Simulation summary

## Sr2CaGaN3 (strontium calcium gallium nitride) [P4/mmm], sheared by +1.8% between the [110] and [001] axes
r²SCAN0 results
computed E_gap: 1.22 eV

## ZrTi3Ag4In4 [P-43m]
GW (G0W0 from r²SCAN) results
remark: doubtful: the gap is so narrow that the bands may be crossed or inverted
computed E_gap: 0.12 eV

## NaCaLaBr6 [P3]
evGW@r²SCAN results
computed E_gap: 7.11 eV

## Ti3Pd3GeSi2 [P-62m]
HSE06 hybrid DFT results
computed E_gap: 0.00 eV

## Ag2Al2Se3Te [C2], -2% isotropic strain within the (001) plane
SCAN results
computed E_gap: 1.66 eV

## SbBiTeSe2 [Cm]
r²SCAN+D3(BJ) results
computed E_gap: 0.68 eV
experiment: SbBiTeSe2 (alloy, R-3m): band gap 0.26 eV (5 K, onset of infrared transmittance)

## θ-Al2O3, -0.5% strain applied along the [010] axis
M05-2X results
computed E_gap: 10.27 eV
experiment: unstrained Al2O3 (θ, C2/m): band gap 7.4 eV

## Ba2LaPdO6 [Fm-3m]
HSEsol results
computed E_gap: 0.00 eV